How well do first-principles methods describe CaFe2O4 (Pnma)?

Highest zone-center phonon (calculated without LO-TO splitting): calculated: r²SCAN+U 646 cm⁻¹ | lab: 654 cm⁻¹ (single crystal, 300 K, polarized Raman scattering); 661 cm⁻¹ (single crystal, 20 K, polarized Raman scattering)
Bulk modulus: calculated: r2SCAN 178 GPa; r²SCAN+U 179 GPa; r²SCAN+U+rVV10 183 GPa | lab: 159 GPa (single crystal, single-crystal X-ray diffraction under pressure); 181 GPa (synchrotron powder diffraction in a diamond anvil cell)
Band gap: calculated: r2SCAN 1.05 eV; HSE06 2.78 eV; r²SCAN+U+rVV10 1.87 eV; r²SCAN+U 1.89 eV | lab: 1.9 eV (p-type); 1.92 eV (powder, diffuse reflectance)